Simulation summary

Crystal	Space group	System	experiment	Theory	Remark	Calculated widest band gap in the vicinity of the Fermi level [eV]	Calculated energy separation between the highest filled and lowest empty states [eV]
In3GaAl2As6	P3m1	neutral Al vacancy (site 2 of 2), 36-atom cell	-	DFT-PBE	-	0.224	0.000
As2S3	C2/m	-	As2S3 (amorphous): optical gap = 2.4 eV (Tauc gap, bulk glass, approximate)	r2SCAN0	-	2.197	2.197
CuAgIn2S4	P-4m2	point defect Vac(Ag)^{0}, periodic cell with 32 atoms	-	r2SCAN+D3(BJ)-ATM	-	0.773	0.000
NiO	R-3m	point defect Ga(Ni), 1/14 substitution	undoped NiO (R-3m): band gap = 4.0 eV (powder, O K-edge x-ray emission and absorption)	DFT-PBE	doubtful: the moment doesn't fit the electron count, so bands are partly filled on this k-mesh	0.657	0.000
Sc2ZnGeO6	R3	-	-	r2SCAN0	-	6.137	6.137
LuScSi2O7	C2	point defect Vac(O)^{0} (site 3 of 4), periodic cell with 33 atoms	-	HSE06+D3(BJ)	-	5.382	5.382
alpha-quartz SiO2	P3_221	point defect Ga(Si), 11.1% Ga-doped	undoped SiO2 (quartz, P3121): band gap = 9.0 eV (approximate)	DFT-PBEsol	-	5.189	0.000
AlB2N3	I-4m2	point defect Ge(Al), 1/5 substitution	-	PBE+D3(BJ)	-	3.051	0.000
In3Al4P5As2	P1	point defect Sb(As) (next to 1 Al and 3 In), 1/4 substitution	-	HSE06@PBE	-	1.483	1.483
CaPbMo2O8	I-4	-	-	optB88-vdW	-	2.624	2.624
ordered Ge0.5Si0.5O2	P-42_1m	-	-	HSE06@PBE	-	5.103	5.103
ordered Hg0.5Cd0.5S	P6_3mc	point defect Te(S) (next to 3 Cd and 1 Hg), 1/16 substitution	-	DFT-HSE06	-	1.018	1.018